Computed values

Zr3VC4 in Pm-3m, -2% biaxial strain in the (110) plane
functional: r2SCAN
density: 6.561 g/cm³
mean distance to the nearest neighbour: 2.253 Å
shortest distance from Zr to its first shell of neighbours: 2.253 Å
longest distance from Zr to its first shell of neighbours: 2.288 Å
strain normal to the (110) plane: 1.077 %

monoclinic Bi4Sb2Te9 in C2/m
functional: PET-OMat-S+D3(BJ) (machine-learned potential)
shear modulus (Hill average): 16.37 GPa
Young's modulus (Hill average): 42.77 GPa

rhombohedral AlAsGaN in R3m
functional: r2SCAN+D3(BJ)
remark: doubtful: it includes the strain energy of another functional's geometry
formation energy: -0.32 eV per atom

3R-MoSSe, at 1 GPa
functional: optB88-vdW
theoretical band gap: 0.59 eV
measured: MoSSe (P3m1): optical gap = 1.78 eV (film, 1 layer, 0 K, photoluminescence of the neutral exciton)

PbZnSeTe in Fmmm
functional: PET-OMat-S (machine-learned potential)
volume: 29.8 Å³ per atom

orthorhombic In2O8PV in Amm2, +2.4% biaxial strain in the (001) plane
functional: r2SCAN
volume: 13.2 Å³ per atom

L12 Fe3Pt in Pm-3m, at 9 GPa
functional: MACE-MPA-0 (machine-learned potential)
volume: 12.4 Å³ per atom
measured: Fe3Pt (Pm-3m) at ambient pressure: volume = 12.97 Å³/atom (diffraction)

trigonal AlBGa2N4 in P3m1, at 8 GPa
functional: PBEsol
lattice constant a: 2.982 Å
lattice constant c: 9.819 Å
density: 5.123 g/cm³
mean distance to the nearest neighbour: 1.761 Å
shortest distance from Al to its first shell of neighbours: 1.844 Å
longest distance from Al to its first shell of neighbours: 1.845 Å

tetragonal O6Sr2TiZr in I4/m
functional: PBEsol
theoretical smallest direct gap: 2.696 eV

monoclinic Pt3S2Se4 in C2/m, -0.8% uniaxial strain along [010]
functional: LDA
density of states within about 0.2 eV of the Fermi level: 0.162 states/eV per atom

ZrMoMn in Amm2
functional: PBE
formation energy: -0.12 eV per atom

tetragonal zinc gallium selenide (ZnGa2Se4) in I-4, on the lattice of CdGa2Se4
functional: GLLB-SC
electron effective mass: 0.16 electron masses

cubic AuIn2 in Fm-3m
functional: optB88-vdW
density of states within about 0.2 eV of the Fermi level: 0.350 states/eV per atom
mean Fermi velocity: 11.55 10⁵ m/s
shear modulus (Hill average): 15.87 GPa
Young's modulus (Hill average): 43.25 GPa
elastic constant C11: 72.97 GPa
elastic constant C12: 42.40 GPa

orthorhombic ordered Mg0.25Zn0.75O in Amm2, -0.8% uniaxial strain along [010]
functional: rigid-ion Morse (force field)
volume: 11.7 Å³ per atom

tetragonal Al2LuO6Y in I-42m
functional: r2SCAN
remark: doubtful
hole mass (harmonic mean over directions): 1.314 m_e

Mo4S7Se in Cm, +0.8% biaxial strain in the (100) plane
functional: PBE+D3(BJ)
volume: 17.8 Å³ per atom

tetragonal Cl2MgNa4Te2 in I4/mmm
functional: HSE06
remark: doubtful: the step to a band edge, which was taken from another method's bands, may not hold here
theoretical smallest direct gap: 2.118 eV

orthorhombic NbO6Pb2Sc in Amm2, +2% biaxial strain in the (001) plane, other dimensions held
functional: MACE-MPA-0 (machine-learned potential)
energy relative to the unstrained cell: 9.314 meV/atom
mean in-plane stress, positive in tension: 4.876 GPa

trigonal SSeTe2W2 in P3m1, -3% biaxial strain in the (0001) plane
functional: SevenNet-0+D3(BJ) (machine-learned potential)
remark: without LO-TO splitting
highest zone-center phonon: 347 cm⁻¹

tetragonal ordered PbS0.2Te0.8 in I4/mmm, +3.38% shear strain between [001] and [100]
functional: PBE
hole mass (harmonic mean over directions): 0.130 m_e
energy relative to the unstrained cell: 1.626 meV/atom
shear stress: 0.457 GPa

alpha-cobalt sulfate
functional: r2SCAN
remark: without LO-TO splitting
highest zone-center phonon: 1218 cm⁻¹

InF3 in R-3c, at 5 GPa
functional: HSE06@PBE
theoretical smallest direct gap: 6.447 eV
measured: InF3 (R-3c) at ambient pressure: band gap = 8.2 eV

InAlAsP in Pmn21
functional: PET-OMat-S (machine-learned potential)
formation energy: -0.38 eV per atom

orthorhombic AlIn2N3 in Immm
functional: GW (G0W0 from PBE)
theoretical band gap: 1.70 eV